Fr2AuBr (space group R-3m, no. 166) by HSE06 → computed band gap 3.1 eV
Cr3Ta8O24 (space group Pmm2, no. 25) by HSE06 → computed band gap 0.0 eV
YSc2PuO8 (space group Cmmm) by HSE06 → computed band gap 2.7 eV
NbW2Mo3 (space group Imma, no. 74) by r²SCAN → computed band gap 0.0 eV
Ca2YAgAu2In3 (space group Amm2, no. 38) by r²SCAN → computed band gap 0.0 eV
K2Cd(N3)4 (space group C2/m, no. 12) by GW (G0W0 from r2SCAN) → computed band gap 6.0 eV
La2UZrN4 (space group P2/m, no. 10) by HSE06 → computed band gap 0.0 eV
half-Heusler GdPdBi by HSE06 → computed band gap 0.3 eV; vs expt.: band gap 0.07 eV (polycrystal, thermal activation of resistivity above room temperature)
PdTeO4 (space group C2/c, no. 15) by r²SCAN → computed band gap 1.3 eV
Ba2CdRuO6 (space group C2/m, no. 12) by HSE06 → computed band gap 1.0 eV
Zr3Ni4Sb2As2 (space group I-42m, no. 121) by HSE06 → computed band gap 0.8 eV
TaNb2Se2S4 (space group P3m1, no. 156) by HSE06 → computed band gap 0.0 eV
NiHg (space group Pm-3m, no. 221) by r²SCAN → computed band gap 0.0 eV
BaTcO4I (space group C2/m, no. 12) by HSE06 → computed band gap 1.2 eV
CuAlCl5 (space group C2/c, no. 15) by r2SCAN+rVV10 → computed band gap 0.9 eV
Tl2InGaBr4 (space group P2/m) by HSE06 → computed band gap 1.9 eV
Ba2(CN2)F2 (space group P-3m1, no. 164) by HSE06 → computed band gap 4.7 eV
RbPbPrBr6 (space group P-31c, no. 163) by r2SCAN+rVV10 (remark: 4f levels left out) → computed band gap 4.3 eV
Co4Pt (space group I4/m, no. 87) by r²SCAN → computed band gap 0.0 eV
K2NbCl6 (space group P4/mnc, no. 128) by HSE06 → computed band gap 1.4 eV
Sr2La6Cu7FeO20 (space group Pm, no. 6) by HSE06 → computed band gap 1.4 eV
monoclinic SiAs by HSE06 → computed band gap 1.5 eV; vs expt.: band gap 1.45 eV (powder, diffuse reflectance)
TlCa2BiCl8 (space group P2/m, no. 10) by HSE06 → computed band gap 3.5 eV
C22H22N4NiO4 (space group P-1, no. 2) by HSE06 → computed band gap 3.0 eV